When Sr2HfPtO6 (strontium hafnium platinum oxide) (#12) (biaxially strained by +3% in the (001) plane, cell otherwise fixed) is calculated with optB88-vdW, the theoretical E_g^dir is 1.613 eV.

We ran PBEsol on the Ca-Ir-Au compound CaIrAu (#74) and found that its K_0 is 137 GPa.

We ran PBEsol on GaAl2N3 (gallium aluminum nitride) (#129) (+1.2% (110) biaxial strain) and found that its E_strained − E_unstrained is 3.123 meV atom⁻¹ and its average in-plane stress (tensile positive) is 4.815 GPa.

When In7N3As3Sb (#44) is calculated with r2SCAN+D3(BJ), the volume is 23 Å3/atom.

We ran HSE06 on V4GaSnC2 (vanadium gallium tin carbide) (#187) (in the unit cell of V4GaGeC2) and found that its theoretical band gap is 0.0 eV.

When MgFe2SiP (#107) is calculated with SevenNet-l3i5 (machine-learned potential), the G_Hill is 47.08 GPa, the Young's modulus (Voigt–Reuss–Hill average) is 128.4 GPa, the C11 is 241.1 GPa, the C12 is 144.9 GPa, the C13 is 113.5 GPa and the C33 is 206.9 GPa.

When the Ir-Cu compound Ir4Cu3 (#146) (P = 5 GPa) is calculated with LDA, the DOS near E_F (about ±0.2 eV) is 0.955 states/eV per atom.

We ran SCAN on CuAu-I-type MnPd (under uniaxial strain of -2.25% in the [110] direction) and found that its magnetization M is 0.0 μB/atom.

We ran BLYP on Ba2Cd6BiSb (barium cadmium bismuth antimonide) (#38) (in the unit cell of Ba2In6BiSb) and found that its DOS near E_F (about ±0.2 eV) is 0.247 states/eV per atom.

When Ca2GdO3 (calcium gadolinium oxide) (#164) is calculated with PBEsol+SOC (remark: not the ground state), the DOS near E_F (about ±0.2 eV) is 0.351 states/eV per atom, the highest spin magnetic moment among all atomic sites is 6.663 Bohr magnetons and the largest single-atom μ_orb (magnitude) is 0.138 Bohr magnetons.

We ran PET-OMAD-S (machine-learned potential) on A15 V3Ir (#223) (+2.4% (111) biaxial strain) and found that its lowest q = 0 optical phonon frequency ν_opt (minus sign if imaginary) is 122.5 cm^-1.

We ran PET-OMAD-S (machine-learned potential) on Zn3Cd2In2S8 (zinc cadmium indium sulfide) (#22) and found that its polycrystalline shear wave velocity is 2.210 km s⁻¹ and its Debye temperature from elastic wave velocities is 260.4 K.

When RbSc2Cl7 (rubidium scandium chloride) (#65) (+3% (001) biaxial strain) is calculated with r²SCAN (remark: without LO-TO splitting), the highest phonon wavenumber at q = 0 (without LO–TO splitting) is 275 cm^-1.

When CoNiVSi3 (cobalt nickel vanadium silicide) (#24) is calculated with r²SCAN, the D_calc is 5.394 g/cm^3, the mean distance to the closest neighbouring atom is 2.314 Å, the lattice constant a is 5.368 Å, the b lattice parameter is 5.378 Å, the lattice parameter c is 10.78 Å and the Co–neighbour distance averaged over the 8 closest atoms is 2.317 Å.

When the Ti-Mo-Pt compound Ti3Mo2Pt (#123) is calculated with r²SCAN, the formation energy from the elements is -0.4 eV/atom.

When the Ta-Cr-Mn compound TaCr2Mn (#216) is calculated with N12, the volume is 13 Å3/atom.

We ran HISS+SOC on SrLa2S2F4 (#139) (+1% (001) biaxial strain) and found that its theoretical E_g^dir is 3.137 eV, its E_strained − E_unstrained is 1.781 meV atom⁻¹ and its average in-plane stress (tensile positive) is 1.564 GPa.

When Cd3PI3 (Pm) is calculated with PET-MAD-S 1.6+D3(BJ) (machine-learned potential), the formation energy from the elements is -0.7 eV/atom.

When monoclinic WO3 (P21/c) (-2% uniaxial strain along [100]) is calculated with r²SCAN, the theoretical band gap is 2.3 eV. Measurements on unstrained WO3 (P21/c) find a band gap of 2.7 eV.

When InTaF6 (indium tantalum fluoride) (#148) is calculated with PBEsol (remark: without LO-TO splitting), the highest phonon wavenumber at q = 0 (without LO–TO splitting) is 674 cm^-1.

When YScAl2N4 (P2/m) (+1.2% biaxial strain in the (001) plane) is calculated with r²SCAN, the E_strained − E_unstrained is 4.730 meV atom⁻¹ and the average in-plane stress (tensile positive) is 6.087 GPa.

We ran PET-OMAD-S (machine-learned potential) on Au2CuPS4 (#82) (remark: without LO-TO splitting) and found that its highest phonon wavenumber at q = 0 (without LO–TO splitting) is 440 cm^-1.

When ordered In2.5Al0.5N2As (#156) is calculated with PET-MAD-S 1.6 (machine-learned potential), the formation energy from the elements is -0.2 eV/atom.

We ran PBEsol on Zn2OS (#122) (remark: doubtful) and found that its average high-frequency dielectric constant is 5.917 and its static refractive index n(0) averaged over directions is 2.433.

When the Pd-Sn compound Pd5Sn7 (#107) is calculated with r2SCAN+SOC, the theoretical band gap is 0.0 eV.

We ran PBEsol on Sc3Ag2 (P-3m1) and found that its formation energy from the elements is -0.1 eV/atom.

We ran r²SCAN on LiScSe2 (lithium scandium selenide) (#164) and found that its directionally averaged hole effective mass (harmonic mean) is 0.394 m_e.

When RuPtO4 (ruthenium platinum oxide) (#65) is calculated with optPBE-vdW (remark: without LO-TO splitting), the highest phonon wavenumber at q = 0 (without LO–TO splitting) is 690 cm^-1.

We ran r²SCAN on ordered Ge0.4Sn0.6 (#160) (+3% (0001) biaxial strain) and found that its volume is 32 Å3/atom.

We ran PBEsol+SOC on ordered AuSeBr0.75Cl0.25 (#1) (remark: doubtful: it includes the strain energy of another functional's geometry) and found that its formation energy from the elements is -0.2 eV/atom.

We ran rSCAN on LiRhSe2 (lithium rhodium selenide) (#166) and found that its volume is 18 Å3/atom.

We ran HSE06 on rock-salt InP (+1% (110) biaxial strain) and found that its volume is 21 Å3/atom. When unstrained InP (F-43m) is measured, the volume is 25.27 Å³/atom (diffraction).